First-principles data

| crystal | symmetry | system | theory | remark | result | experiment |
|---|---|---|---|---|---|---|
| lead selenide | R3m | - | DFT-PBEsol | - | mean atomic volume 32.8 A^3/atom | PbSe (Fm-3m): volume 28.71 Å³/atom (diffraction) |
| Tl₂NiBr₅ | I4mm | - | SevenNet-l3i5 (machine-learned potential) | doubtful: it relaxed to a cell whose proportions differ from the given one's by over 8% | bulk modulus 13 GPa | - |
| InGaAl₃N₅ | Imm2 | - | DFT-PBEsol | without LO-TO splitting | top zone-centre optical mode 784 1/cm | - |
| NbPd4 | I4/m | - | PET-OMat-S (machine-learned potential) | - | elastic stiffness c44 95.00 GPa; polycrystalline Poisson's ratio ν (Hill average) 0.346; longitudinal wave velocity of the polycrystalline aggregate 4.956 km/s; shear sound speed (polycrystalline) 2.406 km/s; θD from the mean sound velocity 321.9 K | - |
| BeS | P42/mnm | +0.5% uniaxial strain along [001] | DFT-HSE06 | - | calculated direct gap Eg,dir 5.005 eV | - |
| strontium hexafluoroplumbate | R3̄ | - | DFT-PBEsol | doubtful | lowest optical phonon frequency at Γ (imaginary shown as negative) 37.29 1/cm | - |
| Ru₃Pt₂Ni | P4/mmm | biaxial ε∥ = -0.75%, (100) plane | DFT-r2SCAN | - | mean atomic volume 13.5 A^3/atom | - |
| MgCdSe2 | P-4m2 | +1.5% biaxial strain in the (100) plane, other dimensions held | DFT-PBEsol | without LO-TO splitting | top zone-centre optical mode 300 1/cm | - |
| BaLaCu2Bi2 | P-3m1 | - | DFT-PBEsol | - | ΔEf -0.57 eV/atom | - |
| In₂TeSSe | Cc | - | TASK | - | hole conductivity effective mass (directional harmonic mean) 0.671 m_e | - |
| GeSi3C6 | Cm | at 15 GPa | DFT (LDA) | - | calculated energy gap 0.00 eV | - |
| Sn₂Pt₂S₆TeSe | Cm | - | rVV10 | doubtful: it relaxed to a cell whose proportions differ from the given one's by over 8% | average DOS within approximately ±0.4 eV of the Fermi level 0.195 states/eV per atom; energy of mixing ΔE_mix (reference states: SnPtS₃Se and SnPtS₃Te, both in space group P3m1) -0.128 meV per atom | - |
| Ba4Mg2PdAuSn4 | Imm2 | - | PET-OMat-S (machine-learned potential) | - | mean atomic volume 33.8 A^3/atom | - |
| HfTi3C2N2 | I4/mmm | - | GFN1-xTB (tight binding) | - | mean atomic volume 10.1 A^3/atom | - |
| Mg2Zn3S5 | R3m | - | M08-SO | - | calculated energy gap 5.37 eV | - |
| CuGa₃As₂Te₂ | P4̄m2 | - | DFT-PBEsol | - | mean atomic volume 24.7 A^3/atom | - |